Compound, Space group, Case, Functional, Remark, Result, measured
TiTa4Mn5, "P4/mmm, no. 123", -, HSE06, -, bulk modulus K 241 GPa, -
Sc5GaTe4, "I4/m, no. 87", at 0.5 GPa, r²SCAN, -, change in cell volume -0.786 %, -
CaRu2S5O, "Cm, no. 8", +1% uniaxial strain along [100], PBEsol, -, calculated electronic band gap 0.0 eV, -
MnPd11, "Immm, no. 71", -, PBEsol, not the ground state, mean atomic volume 14 Å³ per atom, -
Sc4PtZnAlGa, "R3m, no. 160", -, LDA, doubtful: it includes the strain energy of another functional's geometry, enthalpy of formation -0.7 eV atom⁻¹, -
CsKMgPb, Ama2, -, SCAN, -, enthalpy of formation -0.3 eV atom⁻¹, -
delafossite ScCuO2, "R-3m, no. 166", +3% biaxial strain in the (11-20) plane, r²SCAN, -, E_strained − E_unstrained 22.87 meV/atom; mean in-plane stress (negative in compression) 9.470 GPa, -
Sr2BiI, "P4/mmm, no. 123", -, r²SCAN, -, mean atomic volume 40 Å³ per atom, -
Ni2FeCo, "I-4m2, no. 119", -, PBEsol, -, bulk modulus K 226 GPa, -
PbSrAsBr, "R3m, no. 160", on the lattice of PbSrPBr, HSE06, -, calculated smallest valence-to-conduction band gap at the same k-point 1.902 eV; median photon energy of the optical transitions 4.625 eV, -
Ba3In2O6, "I4/mmm, no. 139", "-2.4% biaxial strain in the (001) plane, other dimensions held", HSE06, -, calculated electronic band gap 2.3 eV, "unstrained Ba3In2O6 (tetragonal, I4/mmm): band gap = 2.8 eV (powder)"
InPbI3, "Cmcm, no. 63", -, LAK, -, calculated electronic band gap 2.5 eV, -
V2Ir5Mn, "Amm2, no. 38", -, PET-OMat-S (machine-learned potential), -, enthalpy of formation -0.5 eV atom⁻¹, -
ZnAl2SnN4, "I-42m, no. 121", -, optPBE-vdW, -, single-crystal elastic constant C13 125.9 GPa; single-crystal elastic constant C33 233.5 GPa; single-crystal elastic constant C44 125.7 GPa; Poisson's ratio νH in the Hill approximation 0.266; longitudinal wave velocity of the polycrystalline aggregate 7.474 km/s; transverse elastic wave velocity in the polycrystal 4.218 km/s, -
CsHI2, I4/mcm, -1.5% uniaxial strain along [100], PBEsol, -, me* 0.71 m₀, -
K2Cr2B2O7, "P1, no. 1", -, PBE+U, -, enthalpy of formation -2.3 eV atom⁻¹, -
Ba2SnIn, "Cm, no. 8", -1.5% uniaxial strain along [100], r²SCAN, -, mean atomic volume 47 Å³ per atom, -
Co3Cu8, "C2/m, no. 12", -, r²SCAN, -, calculated electronic band gap 0.0 eV, -
BeZn2SeTe2, "P3m1, no. 156", -, PBEsol+U, -, mean atomic volume 24 Å³ per atom, -
Ti7Pb4, R-3m, -, HSE06, doubtful: it includes the strain energy of another functional's geometry, enthalpy of formation -0.1 eV atom⁻¹, -
WMo2O8, "P-3m1, no. 164", -, r²SCAN+rVV10, -, mean atomic volume 15 Å³ per atom, -
BaNi3, "R-3m, no. 166", -1.5% biaxial strain in the (0001) plane, TM, -, "near-Fermi-level density of states (DOS, window half-width ≈ 0.2 eV) 0.861 states/eV per atom; average band velocity magnitude at EF 2.953 10⁵ m/s", -
PdCN2, Cmcm, on the lattice of NiCN2, PBEsol+DMFT, -, largest paramagnetic-state d-shell local moment at long times 0.070 μB; largest instantaneous d-shell magnetic moment 1.036 μB; quasiparticle mass enhancement 1.110, -
TaAuCu, "P4/nmm, no. 129", -, PBEsol, -, calculated electronic band gap 0.0 eV, -
CdPtAu6, "I4/mmm, no. 139", -, MACE-MPA-0 (machine-learned potential), -, mean atomic volume 18 Å³ per atom, -
Nb3Ir2, "P4/mmm, no. 123", -, LDA, -, "near-Fermi-level density of states (DOS, window half-width ≈ 0.2 eV) 0.933 states/eV per atom", -
ZnGeIn2O5, P3m1, -, LDA, -, me* 0.22 m₀, -
Sn3GeSi8, "Cm, no. 8", -, MS2, doubtful: it includes the strain energy of another functional's geometry, enthalpy of formation 0.2 eV atom⁻¹, -
La6As2P3Te, "C2/m, no. 12", -, HSE06, -, mean atomic volume 29 Å³ per atom, -
MoCr2AlC2, "P63/mmc, no. 194", -, PBEsol, -, enthalpy of formation -0.1 eV atom⁻¹, -
triiron silicide, "Fm-3m, no. 225", -2.4% uniaxial strain along [001], HSE06, -, calculated electronic band gap 0.0 eV, "unstrained Fe3Si (Fm-3m): band gap = 0 eV (metallic, no gap)"
MnFe5PtCo, Amm2, at 7.5 GPa, TASK, -, "near-Fermi-level density of states (DOS, window half-width ≈ 0.2 eV) 0.424 states/eV per atom; near-EF spin polarization -45.14 %; max. atomic spin moment ms 3.494 μB", -